crystal & symmetry & case & experiment & method & remark & result \\
\hline
N2 Na1 Ta1 & No. 122 & (116) face & - & r2SCAN meta-GGA & may be polar & surface energy 2.00 J/m² \\
Cu2 Mg1 Te2 & No. 166 & spin-paired calculation & - & r2SCAN+rVV10 & - & density 6.23 g/cm³; cohesive energy 3.41 eV/atom \\
Bi1 Ga31 O48 & No. 1 & - & - & r2SCANh & - & volume 9.5 Å³ per atom \\
Au3 In20 Se32 V1 & No. 8 & - & - & r2SCAN+rVV10 & - & bulk modulus 31 GPa \\
As12 Be8 Bi1 P3 Sn8 & No. 5 & (20$\bar{3}$) face & - & r2SCAN meta-GGA & - & surface energy 0.84 J/m² \\
InGa7Si8O28 & P1 & - & - & HSE06 hybrid DFT & - & theoretical band gap with spin-orbit coupling 5.53 eV \\
As8 Ge16 P24 Pb1 Zn15 & No. 1 & - & - & r2SCANh & - & volume 20.8 Å³ per atom \\
beta-NaFeO2-type zinc germanium nitride & - & - & volume 11.40 Å³/atom (diffraction) & r2SCAN meta-GGA & - & volume 11.4 Å³ per atom \\
C3 Ga1 Nb2 Ti2 & No. 194 & - & - & r2SCAN meta-GGA & - & net moment 0.00 μB per atom \\
Al2 O4 Sn1 & No. 40 & F in an interstitial position (F$_\text{i}$) & - & the study of a defect (r2SCAN, against HSE06's band edges) & - & defect's formation energy in mid-gap, under the growth that favours it 0.74 eV; interstitial's formation energy in mid-gap, from its element -3.06 eV \\
Mo5GeB2 & I4/mcm & - & - & r2SCAN meta-GGA & - & density 9.27 g/cm³; energy above competing phases 27 meV/atom; cohesive energy 5.87 eV/atom; states at Fermi level 0.60 per eV per atom \\
Co1 Si1 Ti1 & No. 62 & (100) face & - & r2SCAN meta-GGA & - & surface energy 2.60 J/m² \\
Co3 Fe2 & No. 139 & (110) face & - & r2SCAN meta-GGA & - & adsorption energy of O by r2SCAN -0.815 eV \\
UMoSi & Pnma & (101) surface & - & r2SCAN meta-GGA & - & adsorption energy of whole H2 in r2SCAN -0.18 eV \\
O3 Sn1 Zr1 & No. 38 & - & - & HSE06 hybrid DFT & - & theoretical band gap 2.88 eV \\
Hf4 N1 & No. 221 & (111) face & - & r2SCAN meta-GGA & - & surface energy 2.04 J/m² \\
In1 Zn2 Zr1 & No. 123 & (110) face & - & r2SCAN meta-GGA & - & surface energy 1.50 J/m² \\
Ca1 Rh1 Si3 & No. 107 & - & - & r2SCAN meta-GGA & - & bulk modulus 111 GPa \\
Ag1 Cd1 In1 S3 & No. 20 & - & - & HSE06+D3 & - & theoretical least direct gap 1.70 eV; theoretical band gap with spin-orbit coupling 1.69 eV; density 4.98 g/cm³; energy above competing phases 2 meV/atom \\
In3 N2 Zr7 & No. 65 & (010) face & - & DFT (PBEsol) & - & work function 3.82 eV \\
Na5BrCl4 & R-3m & - & - & r2SCAN meta-GGA & - & net moment 0.00 μB per atom \\
Ca1 O4 Sn2 & No. 74 & - & - & HSE06 hybrid DFT & - & theoretical least direct gap 2.70 eV \\
K1 Li1 O5 Si2 & No. 4 & (100) face & - & r2SCAN+rVV10 & - & semilocal electron affinity -0.62 eV; semilocal ionisation energy 4.94 eV \\
Ag1 Cd2 In1 S4 & No. 31 & elements: metals & - & r2SCAN meta-GGA & - & energy of the cheapest swap of two unlike atoms 0.27 eV \\
cubic Laves phase GdRh$_2$ & - & - & formation enthalpy -196 kJ/mol (give or take 0.017, by direct synthesis calorimetry) & r2SCAN meta-GGA & - & energy of formation -0.74 eV per atom \\
Pd40 Rh1 Sn8 Y7 & No. 139 & - & - & r2SCAN meta-GGA & - & energy of formation -0.64 eV per atom \\
Ga1 Ru1 V6 & No. 200 & - & - & r2SCAN meta-GGA & - & energy of formation -0.28 eV per atom \\
Ti7Nb(CO3)16 & P-1 & - & - & HSE06 hybrid DFT & - & theoretical band gap 0.00 eV \\
Ba4 N4 V1 & No. 2 & - & - & DD-r2SCANH with spin-orbit coupling & - & theoretical band gap 0.47 eV \\
Cd1 Mg2 Se3 & No. 9 & - & - & HSE06 hybrid DFT & - & energy of formation -1.19 eV per atom \\
RbBa23Sr8O32 & P4/mmm & - & - & r2SCAN meta-GGA & the magnetic order is undecided & largest atomic moment 0.12 μB; magnetisation 0.01 T; size of the spin polarisation at Fermi level 34 % \\
8-manganese tetraphosphide & - & (001) face, spin-paired calculation & - & r2SCAN meta-GGA & - & work function 5.35 eV \\